DFT results

CuCsGeTeSe₂ (P4cc), temperature: 300 by Boltzmann equation in PET-MAD, on a structure that the potential relaxed and DFT didn't -> MLIP-BTE ⟨κ_lat⟩ at 300 K 0.43 W/(m K), maximum directional lattice thermal conductivity κ_lat at T = 300 K (BTE with MLIP force constants) 0.68 W/(m K), lattice thermal conductivity along the least conductive direction at 300 K (BTE, machine-learned potential) 0.30 W/(m K), ratio of maximum to minimum directional lattice thermal conductivity at 300 K from the Boltzmann transport equation with a machine learning interatomic potential 2.25, direction-averaged LTC in the isotopically pure limit at 300 K (MLP-based phonon BTE) 0.43 W/(m K), average phonon broadening relative to mode frequency at 300 K from the BTE with a machine-learning force field 4.06 %
PtHgTe₂Cl₂ (P3₁21), carriers: electrons by HSE06 with spin-orbit coupling where it matters -> electron effective mass m* 0.31 m_0
double perovskite NbAlCa₂O₆ by HSE06 hybrid DFT -> total magnetic moment per atom 0.00 μB per atom
2H delafossite FeCuO₂ by r²SCAN+U -> E_form -1.26 eV/atom [experimental value: FeCuO2 (R-3m): formation enthalpy = -127.3 kcal/mol (single crystal, 298 K)]
Be3I4Br2 (Pna21) by HSE06+D3 -> calculated direct band gap 5.21 eV, D_calc 4.22 g/cm³
Gd₂SrO₄ (Pnma) by r2SCAN meta-GGA -> cell volume per atom 15.1 Å3/atom [experimental value: volume = 15.12 Å³/atom (diffraction)]
RuP₃ (Im3̄) by r²SCANh -> total magnetic moment per atom 0.00 μB per atom
GeTe₄ (I4̄2d), (110) face by r²SCAN+rVV10 (remark: perhaps lowered by a distortion) -> surface energy per unit area 0.39 J m⁻²
Mo₃Ni₂TlCsO₁₂ (P2₁3) by r²SCAN+U (remark: the magnetic order is undecided) -> site magnetic moment (max.) 1.72 μB, net magnetization 0.00 T, energy of the lowest non-ferromagnetic order relative to the ferromagnetic state -1.9 meV per magnetic atom
Be₉O₆N₂ (P6₃/mmc) by r2SCAN meta-GGA -> optical dielectric constant calculated with r2SCAN 3.28
CsTi3Bi5 (P6/mmm) by r²SCAN+rVV10 -> D_calc 8.04 g/cm³, formation energy ΔEcp relative to the most competing phases -47 meV/atom, cohesive energy 3.51 eV/atom, density of states at the Fermi level 0.51 per eV per atom
BaSr3In6Ga2Ge15 (R3), (12-32) surface by r2SCAN meta-GGA (remark: perhaps lowered by a distortion) -> surface energy per unit area 0.71 J m⁻²
NiGe2SiO7 (P1) by r²SCANh -> calculated direct band gap 4.60 eV, calculated fundamental gap including spin–orbit effects 4.55 eV, D_calc 5.00 g/cm³, formation energy ΔEcp relative to the most competing phases 59 meV/atom
CdAs₂ (I4₁22), temperature: 300, grain: 50 by Boltzmann equation in PET-MAD, on a structure that the potential relaxed and DFT didn't -> direction-averaged κL for 50 nm grains at 300 K from the phonon BTE with an MLIP 1.68 W/(m K)
Ga₆ZnSiAs₈ (F4̄3m) by r2SCAN meta-GGA -> cell volume per atom 22.5 Å3/atom
β-B₂O₃ by the Bethe-Salpeter equation for an X-ray absorption spectrum (on r²SCAN's bands) (remark: at one of O's 2 sites) -> X-ray absorption cross section at the first maximum of the oxygen K edge from the Bethe–Salpeter equation 3.54 Mb